Computed values

formula, symmetry, case, functional, remark, result, lab value
AlInO3, R32, -, SevenNet-0 (machine-learned potential), -, G_H 74.71 GPa; VRH Young's modulus 196.8 GPa; C11 306.2 GPa; C12 154.2 GPa; C13 111.8 GPa; C33 262.0 GPa, -
Mo2SSe3, P3m1, -1.5% biaxial strain in the (0001) plane, GFN1-xTB (tight binding), doubtful: it relaxed to a cell whose proportions differ from the given one's by over 8%, atomic volume 19.1 Å³/atom, -
RbNaF2, R-3m, -, HSE06@PBE, -, calculated VBM–CBM gap 7.68 eV, -
SnGe, F-43m, -, GFN1-xTB (tight binding), -, compression modulus 65 GPa, -
C14 Laves phase Fe2Ti, P63/mmc, "+3% uniaxial strain along [11-20], other dimensions held", GGA-PBEsol, -, average nearest-neighbor distance ⟨d_NN⟩ 2.434 angstrom; shortest center-to-vertex distance in the Fe coordination polyhedron 2.275 angstrom; maximum distance from Fe to its first-shell neighbors 2.447 angstrom, -
AlGaYN3, Cm, -, PET-MAD-S 1.6+D3(BJ) (machine-learned potential), -, compression modulus 172 GPa, -
tantalum monoarsenide, I41md, "+3% biaxial strain in the (110) plane, other dimensions held", PET-OMat-S (machine-learned potential), -, ΔE vs. the undeformed cell 38.54 meV per atom; average in-plane stress (tensile positive) 10.94 GPa, -
RbKSeBr6, P4/nmm, -, B3LYP, doubtful: it includes the strain energy of another functional's geometry, energy difference ΔE with respect to the I-4m2 ordered configuration -0.635 meV per atom, -
TiZrBa2O6, Fm-3m, "-1.5% uniaxial strain along [111], other dimensions held", GGA-PBE, doubtful, directionally averaged hole effective mass (harmonic mean) 1.247 m_e, -
NiCoFe2, P4/mmm, -2.25% uniaxial strain along [100], GGA-PBEsol, -, calculated VBM–CBM gap 0.00 eV, -
HfZrS4, -, "sheet, +3% biaxial strain in its plane", GGA-PBE, -, electron affinity χ 5.10 eV, -
Ga2PAs, Pmn21, +1.6% uniaxial strain along [010], HSE06@PBE, -, calculated E_g (direct) 1.865 eV, "GaP0.5As0.5 (alloy, F-43m): smallest direct gap = 2.04 eV (polycrystal, 1e+17 carriers per cm³, 300 K, electroreflectance)"
Sb4Bi3Cl3, C2/m, -, PET-OMat-S (machine-learned potential), -, formation energy -0.21 eV per atom, -
Ga2InLuO6, R3, -, GGA-PBEsol, -, directionally averaged hole effective mass (harmonic mean) 1.966 m_e, -
SnIn2Au3, C2/m, -, GGA-PBEsol, -, unit cell dimension a 8.234 angstrom; lattice parameter b 5.346 angstrom; c 6.153 angstrom; volumetric mass density 12.47 g/cm³; average nearest-neighbor distance ⟨d_NN⟩ 2.736 angstrom; lattice angle β of the conventional cell 112.5 deg, -
TiGdO3, Pm-3m, -, GGA-PBEsol, doubtful, density of electronic states g(E) within roughly 0.2 eV on either side of the Fermi level 0.900 states/eV per atom; spin polarisation of the electronic states near the Fermi level -71.40 %, -
Ge11Sn, P3m1, -, GGA-PBE, -, G_H 39.60 GPa; VRH Young's modulus 96.22 GPa; C11 112.7 GPa; C12 33.71 GPa; C13 19.76 GPa; C33 134.6 GPa, -
Ti, Fm-3m, -, r2SCAN meta-GGA, -, atomic volume 17.4 Å³/atom, Ti (P63/mmc): volume = 17.66 Å³/atom (diffraction)
ZrTi2Ba3O9, Cmmm, -, PET-OMat-S+D3(BJ) (machine-learned potential), -, atomic volume 13.5 Å³/atom, -
TiBi2ZnO6, R3, -, MACE-MPA-0 (machine-learned potential), -, formation energy -1.96 eV per atom, -
hafnium germanate, Cmmm, +0.75% uniaxial strain along [010], HSE06@PBE, -, calculated VBM–CBM gap 3.22 eV, -
bismuth trisulfide, -, ultrathin sheet, PET-OMat-S (machine-learned potential), without LO-TO splitting, highest phonon wavenumber at q = 0 (without LO–TO splitting) 255 cm-1, -
Si8C7Ge, Pm, +1% biaxial strain in the (001) plane, PBE+D3(BJ), -, density of electronic states g(E) within roughly 0.4 eV on either side of the Fermi level 0.080 states/eV per atom, -
SnCdS2, I4/mcm, -, LAK, -, density of electronic states g(E) within roughly 0.4 eV on either side of the Fermi level 0.297 states/eV per atom, -